Simulation summary

HSE06 run on orthorhombic MgCd2Se3 [Cmc21], +1% equibiaxial strain in (001) finished: atomic volume = 28.4 Å³ per atom
PET-OMat-S (machine-learned potential) run on orthorhombic Ba4Ag3AuAs2P2 [Imm2] finished: atomic volume = 27.6 Å³ per atom
r2SCAN0 run on rhombohedral zirconium disulfide (ZrS2) [R-3m], -1.5% equibiaxial strain in (0001) finished: calculated min. direct gap = 3.479 eV
PBEsol run on orthorhombic tellurium dioxide (TeO2) [P212121] finished: atomic volume = 15.1 Å³ per atom [experimental value: volume 15.23 Å³/atom (diffraction)]
PBEsol run on Mg5SSeTe3 [R3m], +1.6% uniaxial strain along [0001] (remark: without LO-TO splitting) finished: highest optical phonon frequency at Γ = 359 cm^-1
PBEsol run on hexagonal Ta3Nb2N5 [P-6m2] finished: ΔHf = -1.33 eV/atom
HSE06 run on orthorhombic ScIrGa2 [Cmcm], uniaxial strain ε = +1.5% along [010] finished: calculated band gap Eg = 0.00 eV
HSE06 run on tetragonal ZrPd3 [I4/mmm], lattice parameters set to TaPd3 values finished: electronic density of states near the Fermi level (within about 0.2 eV) = 0.255 states/eV per atom, average band velocity magnitude at EF = 6.991 10⁵ m/s
PBEsol run on Na5NCl2 [R-3m] finished: elastic stiffness coefficient c44 = 15.46 GPa, Poisson's ratio (Voigt–Reuss–Hill average) = 0.254, polycrystalline longitudinal sound velocity = 4.691 km s⁻¹, polycrystalline transverse sound velocity = 2.694 km s⁻¹, Debye temperature from elastic wave velocities = 323.0 K
PBEsol run on cubic Mo3Bi [Pm-3n] (remark: without LO-TO splitting) finished: highest optical phonon frequency at Γ = 212 cm^-1
PBEsol run on monoclinic Cs3LaY2S6 [Cm] finished: bulk modulus = 42 GPa
r2SCAN run on rhombohedral thallium hexafluoroantimonate (TlSbF6) [R-3m], +3% [1-100]/[11-20] shear strain finished: minimum optical phonon frequency ω_min at the Γ point (imaginary modes negative) = -46.04 cm^-1, ⟨ε∞⟩ = 2.368, direction-averaged n(0) = 1.539
BLYP run on hexagonal Y3CuGa2Al3 [P-62m] finished: atomic volume = 20.9 Å³ per atom
PBEsol run on orthorhombic Hf2CrN [Immm], lattice parameters set to Hf2TiN values (remark: without LO-TO splitting) finished: highest optical phonon frequency at Γ = 565 cm^-1
r2SCAN run on tetragonal Hf8Ir2AgAu [I4/mmm] finished: atomic volume = 19.6 Å³ per atom
r2SCAN run on orthorhombic Pb2Nb2O7 [Cmc21] finished: electron band mass = 1.27 m_e
PET-OMAD-S (machine-learned potential) run on trigonal Y3SeS2 [P-3m1] finished: VRH shear modulus G = 38.82 GPa, VRH Young's modulus = 101.9 GPa, elastic stiffness coefficient c11 = 141.1 GPa, elastic stiffness coefficient c12 = 49.61 GPa, elastic stiffness coefficient c13 = 79.08 GPa, elastic stiffness coefficient c33 = 117.4 GPa
PBEsol run on tetragonal LiBiOSe [P4/nmm] finished: atomic volume = 17.4 Å³ per atom
PBEsol+DMFT run on hexagonal CrSnO2 [P63/mmc], -0.75% equibiaxial strain in (11-20) finished: calculated band gap Eg = 0.00 eV
r2SCAN run on trigonal HgZn5S3Se3 [P3m1] finished: minimum optical phonon frequency ω_min at the Γ point (imaginary modes negative) = 23.85 cm^-1, κL (⊥ c, 300 K) = 4.234 W/m·K, directionally averaged lattice thermal conductivity at 300 K without isotope scattering = 3.332 W/m·K
LAK run on hexagonal Cs2AgAuTe2 [P-6m2] finished: atomic volume = 39.3 Å³ per atom
r2SCAN run on tetragonal MgLu2SiO6 [I4/m] finished: minimum optical phonon frequency ω_min at the Γ point (imaginary modes negative) = -205.8 cm^-1, ⟨ε∞⟩ = 4.003, direction-averaged n(0) = 2.001, Δn (ne − no) = 0.098
HSE06 run on orthorhombic SrFeCoSi2 [F222] finished: electronic density of states near the Fermi level (within about 0.4 eV) = 0.301 states/eV per atom
GFN1-xTB (tight binding) run on monoclinic Bi2Se5 [C2/m] (remark: without LO-TO splitting) finished: highest optical phonon frequency at Γ = 219 cm^-1